{"compound": "rhombohedral LaAlO3", "space_group": "R-3c", "system": "at 6 GPa", "method": "GGA-PBEsol", "elastic constant C13 [GPa]": 117.8, "elastic constant C33 [GPa]": 450.5, "experimental value": "LaAlO3 (R-3c) at ambient pressure: C13 93 GPa (Brillouin scattering and ultrasound), C33 411 GPa (Brillouin scattering and ultrasound)"}
{"compound": "zinc-blende GaSb", "space_group": "F-43m", "system": "at 3 GPa", "method": "PET-OMAD-S (machine-learned potential)", "G_H [GPa]": 26.16, "Hill-averaged Young's modulus [GPa]": 68.85, "elastic constant C11 [GPa]": 84.30, "elastic constant C12 [GPa]": 51.42, "elastic constant C44 [GPa]": 35.71, "Poisson's ratio from the Hill-averaged bulk and shear moduli": 0.316, "experimental value": "GaSb (F-43m) at ambient pressure: shear modulus 34.2 GPa (isotropic average of measured elastic constants), C12 40.33 GPa (298 K, ultrasonic wave velocities); GaSb (ZnS type, F-43m) at ambient pressure: C11 88.5 GPa (single crystal, adiabatic); GaSb (cubic, F-43m) at ambient pressure: Young's modulus 76 GPa (298 K); GaSb (sphalerite, F-43m) at ambient pressure: Poisson's ratio 0.3; GaSb (zinc blende, F-43m) at ambient pressure: C44 43.2 GPa (300 K)"}